[HSE06] MoO3 (Pnna), neutral O vacancy (next to 1 Mo), 32-atom cell: theoretical largest energy gap near the Fermi level = 2.306 eV, theoretical energy separation between the highest filled and lowest empty states = 0.000 eV [experiment: undoped MoO3 (Pnma): band gap 2.8 eV (powder, diffuse reflectance)]
[r2SCAN] CrRh₂Sb (#139), molybdenum substitutional on chromium, 1-in-8 replacement: unit cell dimension a = 4.088 Å, unit-cell parameter c = 7.336 Å, average distance from the impurity site to the 12 nearest atoms = 2.802 Å, per-atom volume change ΔV/V_0 = 0.521 %
[HSEsol] Cu3AsSe4 (I-42m), Co substituting for As, 1 in 4: total spin magnetic moment of the cell = 2.765 Bohr magnetons, maximum spin magnetic moment on a single atom = 2.341 Bohr magnetons
[CHGNet 0.3.0 (machine-learned potential)] (0001)-oriented Sr₃RhN₃ surface (#176), 5.3 Å thick: specific surface energy = 0.21 J m⁻²
[HSE06] ordered Sn₀.₁₂₅Ge₀.₆₂₅Si₀.₂₅ (#6), neutral vacancy on the silicon sublattice (site 2 of 2), relative to the pure elements, supercell of 32 atoms (remark: doubtful: it includes the strain energy of another functional's geometry): formation energy E_f = 2.17 eV
[PBEsol] Na₂Li₂ZrSO₃ (#8) (remark: doubtful): harmonic mean of the directional hole effective masses = 0.761 m_0
[r²SCAN-L] (001)-oriented Cs₂HgF₄ surface (#139), 7.1 Å thick: valence band maximum below the vacuum level = 4.77 eV
[LDA] PtPdCu₆ (#123), zinc substitutional on palladium, 1-in-4 replacement (remark: doubtful: it includes the strain energy of another functional's geometry): substitution energy E_sub = -0.29 eV
[PBEsol] antiperovskite Co₄N, chlorine substitutional on nitrogen, 1-in-8 replacement: D(E) averaged from about 0.4 eV below to about 0.4 eV above E_F = 1.153 states/eV per atom, spin polarization around the Fermi energy = -59.25 %, maximum spin magnetic moment on a single atom = 1.980 Bohr magnetons
[PBEsol] Mo3NiB3 (Cmcm), Ta substituting for Mo (15-fold site), 1 in 18: D(E) averaged from about 0.4 eV below to about 0.4 eV above E_F = 0.374 states/eV per atom
[SOGGA] tetragonal spinel GeCu₂O₄, niobium substitutional on copper, 1-in-8 replacement (remark: doubtful): total spin magnetic moment of the cell = 0.372 Bohr magnetons, maximum spin magnetic moment on a single atom = 0.554 Bohr magnetons
[CAM-B3LYP] ZrSiO4 (I41/amd), Mo substituting for Zr, 1 in 6 (remark: doubtful): theoretical largest energy gap near the Fermi level = 2.483 eV [experiment: undoped ZrSiO4 (body-centred tetragonal, I41/amd): band gap 6.5 eV (approximate experimental value)]
[r2SCAN] Zr₂V₃Al (#166), molybdenum substitutional on zirconium, x_Mo = 12.5%: unit cell dimension a = 5.044 Å, unit-cell parameter c = 13.50 Å, average distance from the impurity site to the 16 nearest atoms = 3.024 Å, per-atom volume change ΔV/V_0 = -2.156 %
[HSE06] W₇Mo₅ (#65): D(E) averaged from about 0.4 eV below to about 0.4 eV above E_F = 0.403 states/eV per atom
[PBEsol] RbAuSeS₂ (#15): K_0 = 15 GPa
[r2SCAN] (100)-oriented Ca₂CuFeO₃Se surface (#129), 9.5 Å thick: net magnetic moment μ = 0.58 μB/atom
[OFR2] Zr₂Ti₂TeSe₄S₃ (#6) (remark: doubtful: it includes the strain energy of another functional's geometry): energy relative to the composition-weighted average of ZrTiSe₂S₂ and ZrTiTe₂Se₂ in their P2/m forms = 2.039 meV per atom
[PET-MAD-S 1.6 (machine-learned potential)] Li₂TlAsS₄ (#121): heat of formation = -0.79 eV per atom
[HSE06] (010)-oriented ordered Cd₀.₄Zn₀.₆S surface (#8), 3.9 Å thick: E_vac − E_CBM = 3.21 eV
[HISS+SOC] CuInSiSe4 (I-4): theoretical largest energy gap near the Fermi level = 2.475 eV, theoretical energy separation between the highest filled and lowest empty states = 2.475 eV
[r2SCAN] (112̄0)-oriented Sr₃SSe₂ surface (#164), 4.3 Å thick: specific surface energy = 0.71 J m⁻²
[r²SCAN+D3(BJ)] V2MoTe6 (C2/m): avg. interlayer spacing = 6.860 Å
[r²SCAN+D3(BJ)] PtCl₂Br₂ (#2), sulfur substitutional on bromine, 1-in-14 replacement: total spin magnetic moment of the cell = 1 Bohr magnetons, maximum spin magnetic moment on a single atom = 0.505 Bohr magnetons
[SevenNet-0 (machine-learned potential)] Cs2Rb2TeSe (Imma): transverse wave speed c_T in a polycrystalline solid = 1.141 km s⁻¹, θ_D from elastic constants = 101.9 K
[r²SCAN+D3(BJ)] AgPbI₃ (#36), nanosheet, 1 ML: mean nearest-neighbour distance = 2.897 Å, geometric thickness (center to center of the outermost atoms) = 8.935 Å, unit cell dimension a = 4.602 Å, unit cell dimension b = 7.478 Å
[AM05] Al₄N₂AsP (#9): D(E) averaged from about 0.4 eV below to about 0.4 eV above E_F = 0.070 states/eV per atom
[r2SCAN] (001)-oriented PtNi₂ surface (#141), 22.0 Å thick: specific surface energy = 2.07 J m⁻²
[r²SCAN+D3(BJ)+SOC] Sr₃Au₄Al₂ (#12), silver substitutional on gold (3-fold site), 1-in-12 replacement: D(E) averaged from about 0.4 eV below to about 0.4 eV above E_F = 0.501 states/eV per atom
[BEEF-vdW] ordered TlBr₀.₈I₀.₂ (#139): CBM effective mass = 0.36 m_0
[MS0] Rb2SiS3 (C2/m), Cs substituting for Rb (5-fold site), 1 in 12 (remark: doubtful: it includes the strain energy of another functional's geometry): substitution energy E_sub = -0.07 eV
[LDA] VAu₁₅Cu₁₆ (#139): D(E) averaged from about 0.4 eV below to about 0.4 eV above E_F = 0.362 states/eV per atom, spin polarization around the Fermi energy = 13.18 %, maximum spin magnetic moment on a single atom = 2.225 Bohr magnetons
[SG4] MgLa4Ag2Cu (C2/m): D(E) averaged from about 0.4 eV below to about 0.4 eV above E_F = 1.091 states/eV per atom